Relaxed structures from a DFT study of interstitial Mn in GaAs (F-43m)

They can include metastable forms and reference structures, such as a clean host or a free molecule. Learned potentials proposed many of the starting structures, and made any amorphous part.

A periodic cell (As27Ga27Mn, charge +1, atomic moments summing to 3.7 μB), relaxed in r2SCAN with forces of up to 0.12 eV/Å left:
55
Lattice="-8.502 0 8.502 0 8.502 8.502 -8.502 8.502 0" pbc="T T T"
Ga -2.852 5.66 2.836
Ga -0.103 2.909 2.873
Ga -5.713 8.507 2.879
As -4.307 4.258 4.216
As -7.129 7.068 4.238
As -9.955 9.9 4.233
Ga -2.813 2.908 5.582
Ga -0.075 5.648 5.605
Ga -5.704 5.667 5.655
Ga -8.531 8.496 5.652
Ga -2.874 8.494 5.658
Ga -5.71 11.313 5.655
As -12.72 9.957 7.026
As -7.131 4.25 7.058
As -9.946 7.068 7.055
As -4.288 7.079 7.067
As -7.12 9.904 7.069
As -9.942 12.757 7.083
Ga -5.707 2.871 8.48
Ga -8.531 5.669 8.484
Ga -2.875 5.67 8.481
Mn -14.204 8.529 8.482
Ga -11.301 8.506 8.472
Ga -5.704 8.491 8.483
Ga -0.076 8.507 8.489
Ga -8.534 11.316 8.479
Ga -2.871 11.31 8.49
Ga -5.702 14.042 8.486
As -9.971 4.259 9.88
As -12.807 7.058 9.875
As -7.12 7.081 9.901
As -9.947 9.922 9.912
As -4.288 9.902 9.902
As -7.136 12.717 9.919
As -12.781 12.754 9.907
As -9.956 15.572 9.908
As -15.666 9.958 9.964
Ga -5.705 5.671 11.311
Ga -8.531 8.495 11.313
Ga -2.873 8.494 11.312
Ga -11.372 11.334 11.318
Ga -5.7 11.311 11.317
Ga -8.541 14.158 11.319
As -9.96 7.099 12.73
As -12.777 9.921 12.743
As -7.129 9.918 12.734
As -9.957 12.748 12.735
As -15.603 12.755 12.746
As -12.78 15.573 12.733
Ga -5.695 8.509 14.108
Ga -8.543 11.333 14.148
Ga -11.372 14.158 14.15
As -9.956 9.918 15.562
As -12.771 12.716 15.554
As -15.612 15.521 15.58

A periodic cell (As27Ga27Mn, charge -1, atomic moments summing to 2.5 μB), relaxed in r2SCAN with forces of up to 0.23 eV/Å left:
55
Lattice="-8.502 0 8.502 0 8.502 8.502 -8.502 8.502 0" pbc="T T T"
Ga -5.684 2.821 2.877
As -7.096 7.081 4.225
As -9.927 9.947 4.241
As -4.232 4.258 4.255
Ga -8.503 8.514 5.642
Ga -5.678 5.66 5.651
Ga -11.312 11.359 5.688
Ga -14.095 8.395 5.767
Ga -8.365 14.233 5.955
As -9.912 7.068 7.036
As -7.074 9.943 7.037
As -7.088 4.223 7.066
As -4.261 7.087 7.068
As -12.699 9.893 7.062
As -9.906 12.761 7.114
Ga -14.198 11.242 8.446
Ga -11.414 2.938 8.512
Ga -2.858 5.642 8.475
Ga -8.503 5.663 8.476
Ga -11.32 8.466 8.494
Ga -5.687 8.515 8.473
Ga -8.487 11.329 8.505
Ga -5.794 14.23 8.529
Ga -0.283 8.619 8.655
As -12.715 12.637 9.807
As -9.935 4.295 9.93
As -12.74 7.052 9.915
As -7.072 7.071 9.889
As -9.848 9.836 9.914
As -15.652 9.942 9.945
As -4.288 9.954 9.903
As -7.087 12.744 9.942
As -10.038 15.555 9.986
Ga -5.593 5.575 11.155
Ga -14.189 8.482 11.278
Ga -2.89 8.538 11.34
Ga -11.304 11.264 11.278
Ga -8.513 14.156 11.318
Ga -8.506 2.897 11.353
Ga -11.297 5.725 11.395
Ga -8.451 8.45 11.399
As -12.728 15.495 12.636
As -12.729 9.855 12.695
As -9.866 12.666 12.694
As -15.485 12.792 12.667
As -7.009 9.836 12.817
As -9.817 7.033 12.866
Ga -14.139 11.287 14.062
Ga -11.235 14.125 14.051
Ga -11.316 8.48 14.153
Ga -8.478 11.269 14.165
Mn -14.414 14.315 14.447
As -12.743 12.794 15.432
As -10.033 10.005 15.594
As -15.626 15.982 15.936

A periodic cell (As27Ga27Mn, charge -1, atomic moments summing to 2.4 μB), relaxed in r2SCAN with forces of up to 0.14 eV/Å left:
55
Lattice="-8.502 0 8.502 0 8.502 8.502 -8.502 8.502 0" pbc="T T T"
Ga -5.69 5.698 0.033
Ga -5.663 2.831 2.83
Ga -11.319 8.502 2.832
Ga -8.487 11.352 2.866
As -7.061 7.099 4.232
As -4.243 4.251 4.251
As -9.912 9.916 4.253
Ga -8.525 8.457 5.647
Ga -5.658 5.681 5.666
Ga -0.021 5.689 5.693
Ga -14.168 8.504 5.672
Ga -11.325 11.333 5.67
Ga -5.814 11.28 5.829
As -7.069 4.244 7.075
As -9.936 7.032 7.059
As -4.226 7.099 7.071
As -12.742 9.909 7.077
As -9.904 12.743 7.087
As -7.142 9.827 7.151
Ga -8.505 0.033 8.496
Ga -8.504 5.646 8.501
Ga -11.336 8.469 8.479
Ga -5.639 8.458 8.533
Ga -14.147 11.33 8.49
Ga -8.498 11.331 8.509
Ga -11.303 14.167 8.483
As -9.922 4.241 9.93
As -7.062 7.033 9.936
As -12.755 7.106 9.931
As -15.586 9.948 9.916
As -9.874 9.862 9.878
As -4.241 9.915 9.921
As -7.081 12.747 9.916
As -12.717 12.758 9.867
As -9.903 15.598 9.909
Ga -11.255 11.302 11.248
Ga -11.329 5.682 11.335
Ga -8.478 8.47 11.341
Ga -14.142 8.557 11.333
Ga -14.143 14.149 11.35
Ga -8.481 14.17 11.312
As -7.075 9.91 12.749
As -12.719 9.994 12.703
As -9.87 12.754 12.712
As -12.757 15.637 12.749
As -9.925 7.104 12.764
As -15.644 12.794 12.807
Mn -12.943 12.647 12.906
Ga -11.345 8.56 14.137
Ga -11.36 14.144 14.141
Ga -8.489 11.335 14.15
As -9.923 9.953 15.581
As -15.594 15.609 15.598
As -12.809 12.807 15.653
Ga -11.362 11.358 16.994

A periodic cell (As27Ga27Mn, atomic moments summing to 3 μB), relaxed in r2SCAN with forces of up to 0.11 eV/Å left:
55
Lattice="-8.502 0 8.502 0 8.502 8.502 -8.502 8.502 0" pbc="T T T"
Ga -2.877 2.86 0.019
Ga -0.149 0.111 0.096
Ga -0.067 2.813 2.812
Ga -5.683 2.868 2.841
As -7.086 7.083 4.241
As -4.243 4.262 4.261
As -9.944 9.917 4.274
Ga -11.268 5.657 5.632
Ga -5.634 11.207 5.591
Ga -5.685 0.096 5.737
Ga -8.508 2.844 5.671
Ga -5.669 5.673 5.666
Ga -8.501 8.495 5.659
Ga -2.801 8.46 5.66
Ga -11.317 11.372 5.69
Ga -8.38 14.153 5.796
As -7.082 4.248 7.084
As -9.909 7.083 7.081
As -4.248 7.085 7.084
As -12.706 9.948 7.11
As -7.084 9.913 7.063
As -9.894 12.774 7.103
Ga -5.678 2.826 8.502
Ga -8.498 5.663 8.499
Ga -2.829 5.664 8.485
Ga -11.32 8.491 8.511
Ga -5.679 8.501 8.487
Ga -8.486 11.339 8.495
Ga -5.713 14.202 8.498
As -9.938 4.27 9.915
As -12.731 7.061 9.912
As -7.08 7.081 9.912
As -15.6 9.933 9.942
As -9.873 9.89 9.919
As -4.295 9.936 9.92
As -12.702 12.72 9.879
As -7.091 12.778 9.91
As -9.983 15.59 9.961
Ga -5.631 5.615 11.23
Ga -14.171 8.473 11.302
Ga -11.307 11.304 11.312
Ga -8.503 14.182 11.322
Ga -11.308 5.693 11.375
Ga -8.484 8.473 11.369
Ga -2.896 8.535 11.357
As -15.486 12.639 12.616
As -12.698 9.843 12.704
As -9.902 12.743 12.717
As -9.835 7.034 12.821
As -7.086 9.938 12.756
As -12.805 15.564 12.786
Mn -14.426 14.058 14.29
As -12.751 12.74 15.486
As -9.978 9.968 15.576
As -15.6 15.817 15.757

A periodic cell (As27Ga27Mn, atomic moments summing to 3 μB), relaxed in r2SCAN with forces of up to 0.11 eV/Å left:
55
Lattice="-8.502 0 8.502 0 8.502 8.502 -8.502 8.502 0" pbc="T T T"
Ga -0.074 0.111 0.066
Ga -5.755 5.679 0.09
Ga -2.765 0.121 2.76
Ga -5.694 8.501 2.848
Ga -5.688 2.817 2.877
Ga -2.859 5.684 2.852
As -4.267 4.254 4.267
As -7.103 7.083 4.262
As -9.897 9.968 4.271
Ga -11.286 5.69 5.619
Ga -8.486 2.821 5.675
Ga -2.87 2.821 5.683
Ga -5.682 5.672 5.682
Ga -0.095 5.671 5.746
Ga -8.516 8.503 5.672
Ga -2.848 8.498 5.691
Ga -5.688 11.272 5.686
As -7.095 4.255 7.099
As -9.931 7.095 7.09
As -4.26 7.08 7.105
As -12.784 9.89 7.076
As -7.106 9.902 7.11
As -9.96 12.71 7.12
Ga -5.671 2.826 8.491
Ga -11.362 2.902 8.496
Ga -8.508 5.686 8.507
Ga -11.364 8.501 8.502
Ga -5.671 8.499 8.519
Ga -8.525 11.313 8.529
Ga -11.343 14.17 8.523
As -9.935 4.29 9.927
As -12.78 7.092 9.933
As -7.089 7.09 9.935
As -9.933 9.888 9.943
As -4.275 9.968 9.9
As -12.748 12.72 9.916
As -9.921 15.599 9.923
As -15.586 9.962 9.954
As -7.118 12.713 9.964
Ga -8.503 2.902 11.346
Ga -5.609 5.692 11.289
Ga -8.523 14.169 11.347
Ga -8.494 8.5 11.373
Ga -11.344 11.317 11.351
As -12.6 15.612 12.604
As -9.935 7.088 12.774
As -12.764 9.903 12.765
As -7.062 9.877 12.805
As -9.912 12.722 12.757
As -15.557 12.804 12.818
Mn -14.167 14.42 14.19
Ga -14.152 16.9 14.189
As -9.96 9.965 15.584
As -12.828 12.812 15.552
As -15.753 15.583 15.737

A periodic cell (As27Ga27Mn, atomic moments summing to 3.1 μB), relaxed in r2SCAN with forces of up to 0.10 eV/Å left:
55
Lattice="-8.502 0 8.502 0 8.502 8.502 -8.502 8.502 0" pbc="T T T"
Ga -0.02 2.823 2.843
Ga -5.852 8.423 2.975
As -4.25 4.234 4.226
As -9.921 9.887 4.241
As -7.164 6.956 4.312
Ga -2.811 2.829 5.635
Ga -2.857 8.484 5.648
Ga -5.654 5.594 5.693
Ga -8.526 8.472 5.669
Ga -5.711 11.337 5.652
As -9.89 6.98 7.045
As -12.725 9.906 7.012
As -7.072 4.17 7.104
As -4.268 7.071 7.067
As -7.102 9.899 7.061
As -9.926 12.761 7.06
Ga -11.207 8.472 8.363
Ga -8.483 5.602 8.517
Ga -14.177 5.689 8.503
Ga -2.832 5.679 8.476
Ga -5.686 8.488 8.481
Ga -0.018 8.477 8.491
Ga -14.13 11.294 8.523
Ga -8.498 11.346 8.453
Ga -2.852 11.32 8.489
As -9.943 4.234 9.917
As -7.094 7.068 9.9
As -12.788 7.158 9.923
Mn -12.748 9.712 9.935
As -15.639 9.889 9.942
As -9.86 9.917 9.875
As -4.263 9.896 9.904
As -7.085 12.74 9.9
As -12.76 12.812 9.903
As -9.927 15.568 9.914
Ga -11.363 5.688 11.308
Ga -5.685 5.677 11.33
Ga -8.502 8.48 11.318
Ga -2.844 8.485 11.323
Ga -11.357 11.326 11.288
Ga -5.677 11.319 11.32
Ga -8.551 14.1 11.305
As -9.933 7.086 12.731
As -7.082 9.891 12.734
As -9.946 12.68 12.742
As -15.608 12.761 12.735
As -12.754 15.567 12.742
As -12.816 9.894 12.764
Ga -8.515 5.678 14.15
Ga -11.372 14.111 14.141
Ga -14.17 16.978 14.149
Ga -8.505 11.284 14.164
As -9.942 9.892 15.581
As -12.781 12.737 15.586
As -15.596 15.586 15.572

A periodic cell (As27Ga27Mn, charge +2, atomic moments summing to 4.5 μB), relaxed in r2SCAN:
55
Lattice="-8.502 0 8.502 0 8.502 8.502 -8.502 8.502 0" pbc="T T T"
Ga -5.675 5.65 0.03
Ga -8.497 8.474 0.026
Ga -5.67 2.836 2.842
Ga -2.918 5.658 2.842
Ga -11.31 8.473 2.844
Ga -5.676 8.47 2.849
Ga -8.489 11.231 2.847
As -4.251 4.223 4.276
As -7.083 7.062 4.257
As -9.92 9.893 4.275
Ga -8.495 2.833 5.669
Ga -11.311 5.652 5.665
Ga -5.672 5.657 5.664
Ga -14.154 8.498 5.688
Ga -8.491 8.472 5.663
Ga -2.886 8.55 5.738
Ga -11.327 11.321 5.681
Ga -5.589 11.255 5.75
Ga -8.486 14.158 5.776
As -7.062 4.225 7.086
As -4.241 7.043 7.098
As -9.927 7.089 7.084
As -12.743 9.916 7.097
As -7.106 9.901 7.095
As -9.92 12.726 7.108
Ga -8.495 5.658 8.42
Ga -11.334 8.497 8.505
Ga -5.598 8.553 8.451
Ga -14.16 11.32 8.511
Ga -8.49 11.336 8.526
Ga -2.89 11.264 8.451
Ga -11.313 14.156 8.526
As -9.942 4.197 9.898
As -12.756 7.09 9.911
As -7.04 7.1 9.901
As -15.564 9.891 9.919
As -9.927 9.918 9.913
As -12.733 12.725 9.919
As -7.083 12.742 9.937
As -9.906 15.567 9.934
As -4.238 9.901 9.96
Ga -8.492 8.589 11.347
Ga -11.314 11.335 11.349
Ga -8.499 14.153 11.347
Mn -8.479 5.654 11.352
Ga -14.063 14.157 11.354
As -12.745 9.901 12.734
As -9.938 7.097 12.796
As -7.056 9.92 12.782
As -15.535 12.693 12.807
As -9.906 12.738 12.762
As -12.729 15.591 12.785
As -9.885 9.902 15.602
As -12.743 12.772 15.599
As -15.558 15.59 15.616

A periodic cell (As27Ga27Mn, charge +2, net moment 5 μB), relaxed in HSE06 with forces of up to 0.10 eV/Å left:
55
Lattice="-8.502 0 8.502 0 8.502 8.502 -8.502 8.502 0" pbc="T T T"
Ga -0.081 0.082 0.081
Ga -2.78 2.779 0.078
Ga -5.68 5.682 0.108
Ga -2.781 0.08 2.78
Ga -0.079 2.778 2.78
Ga -5.676 2.857 2.856
Ga -8.502 5.682 2.86
Ga -2.861 5.671 2.862
Ga -5.685 8.492 2.864
As -4.265 4.258 4.27
As -7.091 7.084 4.273
As -9.925 9.924 4.293
Ga -5.683 0.118 5.683
Ga -8.506 2.856 5.684
Ga -2.853 2.855 5.679
Ga -11.258 5.681 5.683
Ga -5.68 5.669 5.683
Ga -0.106 5.682 5.68
Ga -8.499 8.495 5.679
Ga -2.862 8.493 5.684
Ga -5.681 11.258 5.681
As -7.093 4.258 7.096
As -9.917 7.111 7.119
As -4.268 7.084 7.094
As -12.746 9.945 7.119
As -7.109 9.914 7.112
As -9.941 12.749 7.114
Ga -5.683 2.855 8.508
Ga -8.501 5.671 8.5
Ga -2.856 5.681 8.503
Ga -11.34 8.522 8.524
Ga -5.677 8.495 8.499
Ga -8.515 11.344 8.517
As -9.931 4.288 9.933
As -12.745 7.111 9.948
As -7.117 7.112 9.917
As -15.57 9.923 9.938
As -9.932 9.941 9.933
As -4.29 9.925 9.928
As -12.75 12.75 9.921
As -7.111 12.749 9.946
As -9.93 15.57 9.934
Ga -5.683 5.681 11.255
Ga -8.523 8.523 11.339
Ga -11.348 11.344 11.349
As -9.944 7.112 12.746
As -7.116 9.946 12.747
As -15.635 12.722 12.732
As -12.73 15.633 12.733
As -12.752 9.912 12.754
As -9.919 12.75 12.753
Mn -14.186 14.198 14.182
As -9.935 9.924 15.572
As -12.73 12.723 15.639
As -15.635 15.632 15.639

A periodic cell (As27Ga27Mn, charge +1, net moment 4 μB), relaxed in HSE06 with forces of up to 0.21 eV/Å left:
55
Lattice="-8.502 0 8.502 0 8.502 8.502 -8.502 8.502 0" pbc="T T T"
Ga -2.921 5.716 2.83
Ga -5.684 8.489 2.838
Ga -8.461 11.217 2.8
As -4.274 4.261 4.25
As -7.105 7.077 4.242
As -9.922 9.906 4.242
Ga -2.843 2.834 5.635
Ga -5.697 5.67 5.663
Ga -0.068 5.701 5.672
Ga -8.517 8.482 5.659
Ga -2.94 8.58 5.781
Ga -5.635 11.275 5.758
As -12.768 9.911 7.037
As -9.939 12.761 7.045
As -7.096 4.245 7.078
As -9.936 7.079 7.08
As -4.306 7.072 7.124
As -7.13 9.902 7.105
Ga -5.673 2.814 8.463
Ga -8.515 5.66 8.473
Ga -2.819 5.666 8.476
Ga -11.361 8.504 8.47
Ga -5.685 8.53 8.52
Ga -2.887 11.314 8.502
Ga -8.53 11.363 8.485
Ga -5.712 14.175 8.491
Ga -8.52 16.968 8.486
As -12.715 12.713 9.847
As -9.935 4.224 9.929
As -12.791 7.104 9.879
As -15.571 9.868 9.861
As -9.96 9.944 9.871
As -7.107 12.756 9.91
As -9.931 15.577 9.911
As -7.095 7.076 9.953
As -4.269 9.918 9.952
Ga -8.577 8.598 11.337
Ga -11.348 11.331 11.338
Ga -5.697 11.352 11.337
Ga -14.045 14.101 11.292
Ga -8.52 14.163 11.329
Ga -11.335 16.986 11.334
Mn -8.482 5.625 11.643
As -15.437 12.614 12.688
As -9.935 12.751 12.745
As -12.754 15.577 12.746
As -10.077 7.246 12.766
As -12.779 9.924 12.753
As -7.104 9.933 12.756
Ga -5.692 8.486 14.141
Ga -8.525 11.346 14.166
Ga -11.341 14.161 14.162
As -9.921 9.941 15.618
As -12.76 12.771 15.606
As -15.616 15.581 15.553

A periodic cell (As27Ga27Mn, net moment 3 μB), relaxed in HSE06:
55
Lattice="-8.502 0 8.502 0 8.502 8.502 -8.502 8.502 0" pbc="T T T"
Ga -2.842 5.627 2.847
Ga -0.074 2.837 2.857
Ga -5.656 8.533 2.886
As -4.293 4.239 4.235
As -7.104 7.092 4.229
As -9.968 9.897 4.246
Ga -0.063 5.621 5.623
Ga -5.694 5.68 5.643
Ga -8.511 8.497 5.641
Ga -2.879 2.823 5.659
As -9.925 7.092 7.048
As -7.11 4.273 7.053
As -4.27 7.094 7.053
As -12.798 9.905 7.076
As -7.107 9.923 7.057
As -9.959 12.741 7.076
Ga -5.688 14.081 8.448
Ga -5.688 2.885 8.473
Ga -8.528 5.674 8.479
Ga -2.864 5.68 8.479
Ga -11.311 8.515 8.465
Ga -5.691 8.506 8.471
Ga -0.112 8.539 8.456
Ga -8.524 11.326 8.478
Mn -14.798 7.869 9.061
As -9.937 4.248 9.895
As -12.639 7.097 9.912
As -7.112 7.094 9.89
As -9.934 9.931 9.894
As -4.278 9.926 9.888
As -15.617 10.044 9.911
As -7.118 12.732 9.889
As -12.772 12.775 9.895
As -9.959 15.595 9.891
Ga -5.701 5.675 11.306
Ga -8.531 8.501 11.311
Ga -2.868 8.498 11.296
Ga -5.701 11.333 11.299
Ga -11.35 11.357 11.297
Ga -8.52 14.184 11.297
As -9.944 7.078 12.73
As -7.115 9.934 12.712
As -12.749 9.956 12.743
As -15.613 12.75 12.718
As -9.941 12.775 12.724
As -12.773 15.594 12.706
Ga -11.351 8.506 14.14
Ga -5.686 8.517 14.087
Ga -14.202 11.341 14.141
Ga -8.516 11.357 14.133
Ga -11.359 14.196 14.137
As -15.646 15.613 15.412
As -9.958 9.959 15.539
As -12.761 12.746 15.539
Ga -11.365 11.347 16.983

A periodic cell (As27Ga27Mn, charge -1, net moment 2 μB), relaxed in HSE06:
55
Lattice="-8.502 0 8.502 0 8.502 8.502 -8.502 8.502 0" pbc="T T T"
Ga -2.837 5.633 2.832
Ga -5.77 8.438 2.795
Ga -0.077 2.853 2.86
As -4.301 4.253 4.23
As -7.151 7.091 4.256
As -9.977 9.906 4.255
Ga -0.054 5.628 5.62
Ga -5.715 5.689 5.638
Ga -2.89 2.836 5.663
Ga -8.523 8.501 5.659
As -7.121 4.267 7.035
As -9.924 7.078 7.034
As -4.274 7.092 7.05
As -12.805 9.9 7.087
As -7.105 9.933 7.057
As -9.959 12.749 7.081
Ga -5.699 2.92 8.483
Ga -8.53 5.666 8.477
Ga -2.866 5.687 8.492
Ga -11.25 8.518 8.458
Ga -5.692 8.508 8.471
Ga -8.513 11.337 8.486
Ga -5.74 14.162 8.513
Ga -8.507 16.931 8.555
Mn -14.566 8.058 8.859
As -9.946 4.24 9.889
As -12.573 7.122 9.884
As -7.115 7.092 9.892
As -4.28 9.935 9.887
As -9.926 9.954 9.903
As -15.625 10.098 9.905
As -7.131 12.744 9.899
As -12.759 12.772 9.904
As -9.984 15.587 9.927
Ga -5.702 5.667 11.308
Ga -8.537 8.503 11.316
Ga -2.879 8.501 11.302
Ga -11.385 11.319 11.328
Ga -5.712 11.344 11.29
Ga -8.54 14.174 11.316
As -9.954 7.081 12.738
As -12.821 9.88 12.698
As -7.122 9.955 12.707
As -15.609 12.743 12.73
As -9.961 12.743 12.741
As -12.757 15.579 12.701
Ga -5.676 8.516 14.034
Ga -11.359 8.532 14.144
Ga -14.175 11.329 14.139
Ga -8.548 11.319 14.164
Ga -11.38 14.159 14.158
As -15.608 15.621 15.354
As -9.909 9.877 15.607
As -12.802 12.762 15.585
Ga -11.355 11.328 16.956

A periodic cell (As27Ga27Mn, charge -3, net moment 4 μB), relaxed in HSE06 with forces of up to 0.11 eV/Å left:
55
Lattice="-8.502 0 8.502 0 8.502 8.502 -8.502 8.502 0" pbc="T T T"
Ga -5.743 5.777 0.071
Ga -2.839 0.079 2.825
Ga -8.408 5.753 2.753
As -4.246 4.286 4.223
As -7.035 7.187 4.209
As -9.887 9.949 4.222
Ga -5.652 0.06 5.644
Ga -8.468 2.9 5.569
Ga -2.81 2.861 5.636
Ga -5.66 5.721 5.638
Ga -8.552 8.455 5.675
Ga -4.875 10.467 6.666
As -10.029 6.924 6.907
As -7.085 4.301 7.047
As -4.275 7.155 7.071
As -12.731 9.951 7.066
As -9.926 12.808 7.067
As -7.181 9.784 7.195
Ga -8.508 0.108 8.446
Ga -2.834 5.726 8.45
Ga -11.314 8.422 8.383
Ga -5.624 2.908 8.467
Ga -8.551 5.709 8.478
Ga -8.497 11.352 8.451
Ga -2.921 11.355 8.457
Ga -5.793 8.358 8.634
As -9.838 9.828 9.776
As -9.97 4.265 9.884
As -12.772 7.17 9.916
As -4.291 9.904 9.892
As -15.592 10.029 9.886
As -12.692 12.808 9.865
As -7.084 12.774 9.89
As -9.904 15.671 9.875
As -7.045 6.85 10.08
Ga -11.178 11.325 11.117
Ga -8.515 2.943 11.327
Ga -11.335 5.721 11.302
Ga -8.476 8.427 11.297
Ga -14.13 8.643 11.301
Ga -5.663 11.348 11.31
Ga -14.057 13.944 11.592
As -12.625 10.046 12.567
As -9.787 12.786 12.552
As -7.089 9.92 12.704
As -12.755 15.713 12.715
As -9.975 7.161 12.757
As -15.751 12.613 12.982
Mn -13.393 12.272 13.411
Ga -11.48 13.946 13.865
Ga -8.557 5.734 14.126
Ga -11.407 8.65 14.164
As -9.905 10.041 15.526
As -15.615 15.655 15.559
As -12.787 12.967 15.764

A periodic cell (As27Ga27Mn, charge +5), relaxed in HSE06 with forces of up to 0.16 eV/Å left:
55
Lattice="-8.502 0 8.502 0 8.502 8.502 -8.502 8.502 0" pbc="T T T"
Ga -0.126 0.132 0.121
Ga -2.786 2.823 0.08
Ga -5.69 5.71 0.162
Ga -2.743 0.132 2.73
Ga -0.09 2.805 2.766
Ga -5.668 2.861 2.876
Ga -8.489 5.687 2.88
Ga -2.866 5.67 2.873
Ga -5.69 8.498 2.877
As -4.269 4.256 4.275
As -7.085 7.073 4.277
As -9.921 9.919 4.309
Ga -5.679 0.102 5.683
Ga -8.49 2.862 5.697
Ga -2.868 2.863 5.67
Ga -11.211 5.717 5.669
Ga -5.68 5.672 5.684
Ga -0.152 5.712 5.683
Ga -8.486 8.495 5.673
Ga -2.875 8.504 5.693
Ga -5.686 11.246 5.678
As -7.088 4.255 7.093
As -9.913 7.113 7.13
As -4.27 7.074 7.086
As -12.743 9.92 7.122
As -7.114 9.906 7.113
As -9.943 12.725 7.117
Ga -5.689 2.863 8.493
Ga -8.493 5.671 8.493
Ga -2.87 5.693 8.489
Ga -11.336 8.531 8.532
Ga -5.666 8.502 8.485
Ga -8.511 11.346 8.518
As -9.932 4.303 9.931
As -7.13 7.122 9.905
As -15.554 9.922 9.945
As -9.929 9.938 9.93
As -4.305 9.93 9.916
As -12.743 12.725 9.919
As -9.928 15.532 9.936
As -12.735 7.111 9.958
As -7.114 12.723 9.956
Ga -5.684 5.71 11.197
Ga -8.528 8.537 11.337
Ga -11.345 11.343 11.349
As -9.952 7.118 12.737
As -7.116 9.921 12.748
As -12.752 9.91 12.751
As -9.918 12.722 12.754
As -15.574 12.759 12.788
As -12.755 15.53 12.759
Mn -14.179 14.171 14.187
As -9.946 9.928 15.561
As -12.79 12.754 15.577
As -15.6 15.53 15.617

A periodic cell (As27Ga27Mn, charge -2, net moment 1 μB), relaxed in HSE06 with forces of up to 0.12 eV/Å left:
55
Lattice="-8.502 0 8.502 0 8.502 8.502 -8.502 8.502 0" pbc="T T T"
Ga -0.229 0.14 0.153
Ga -2.806 0.05 2.801
Ga -5.692 2.802 2.89
As -7.086 7.097 4.241
As -4.241 4.249 4.253
As -9.912 9.971 4.253
Ga -11.184 5.635 5.561
Ga -5.67 5.663 5.659
Ga -8.481 8.545 5.659
Ga -11.364 11.316 5.708
Ga -8.483 14.274 5.924
As -9.884 7.088 7.043
As -12.784 9.818 7.021
As -7.084 4.237 7.079
As -4.259 7.096 7.083
As -7.057 9.973 7.052
As -9.946 12.734 7.112
Ga -14.18 11.252 8.443
Ga -11.389 2.938 8.501
Ga -2.855 5.638 8.487
Ga -8.481 5.692 8.492
Ga -11.359 8.438 8.468
Ga -5.67 8.544 8.485
Ga -8.511 11.319 8.512
Ga -5.838 14.169 8.535
As -12.72 12.657 9.837
As -9.929 4.319 9.927
As -12.785 7.038 9.894
As -7.037 7.08 9.902
As -9.889 9.814 9.899
As -4.258 9.974 9.908
As -15.633 9.976 9.957
As -7.113 12.702 9.972
As -9.976 15.559 9.953
Ga -14.059 14.128 11.215
Ga -14.184 8.497 11.287
Ga -11.288 11.28 11.28
Ga -8.488 14.154 11.329
Ga -8.51 2.912 11.359
Ga -11.327 5.728 11.374
Ga -8.455 8.438 11.38
As -12.632 15.551 12.643
As -12.727 9.891 12.7
As -9.838 12.669 12.691
As -15.488 12.801 12.664
As -9.87 7.062 12.836
As -7.019 9.816 12.808
Ga -14.115 11.309 14.098
Ga -11.334 8.506 14.164
Ga -8.453 11.276 14.161
Ga -14.154 16.763 14.157
Mn -14.514 14.158 14.451
As -12.689 12.847 15.465
As -10.003 10.009 15.588
As -15.683 15.899 15.89

A periodic cell (As27Ga27Mn, charge -2, net moment 3 μB), relaxed in HSE06:
55
Lattice="-8.502 0 8.502 0 8.502 8.502 -8.502 8.502 0" pbc="T T T"
Ga -0.259 0.165 0.228
Ga -2.711 0.034 2.715
Ga -8.479 5.626 2.859
As -4.242 4.246 4.242
As -7.079 7.094 4.245
As -9.891 9.967 4.224
Ga -5.662 5.66 5.657
Ga -8.482 8.541 5.655
Ga -11.379 11.284 5.668
Ga -8.526 14.225 5.975
As -9.9 7.094 7.03
As -12.797 9.816 7.007
As -7.08 4.241 7.074
As -4.252 7.092 7.08
As -7.051 9.97 7.052
As -9.989 12.69 7.123
Ga -14.186 11.247 8.435
Ga -11.402 2.955 8.482
Ga -2.871 5.628 8.483
Ga -8.488 5.7 8.479
Ga -11.362 8.471 8.467
Ga -5.66 8.539 8.488
Ga -8.503 11.322 8.516
Ga -5.946 14.219 8.529
As -12.727 12.653 9.839
As -9.93 4.32 9.917
As -12.813 7.051 9.872
As -7.039 7.087 9.902
As -9.886 9.824 9.912
As -4.229 9.966 9.893
As -9.935 15.506 9.931
As -15.633 9.992 9.98
As -7.104 12.689 9.996
Ga -14.029 14.149 11.226
Ga -14.178 8.501 11.295
Ga -11.288 11.287 11.294
Ga -8.494 2.947 11.375
Ga -11.344 5.737 11.35
Ga -8.447 8.464 11.391
Ga -5.673 11.262 11.398
As -12.565 15.618 12.542
As -12.719 9.883 12.713
As -9.834 12.66 12.725
As -15.471 12.843 12.676
As -9.867 7.046 12.828
As -6.972 9.781 12.841
Ga -11.231 14.165 14.014
Ga -14.113 11.335 14.098
Ga -11.307 8.497 14.171
Ga -8.43 11.238 14.174
Ga -14.081 16.645 14.177
Mn -14.57 14.164 14.559
As -12.695 12.86 15.448
As -10.001 10.008 15.614
As -15.81 15.987 15.841
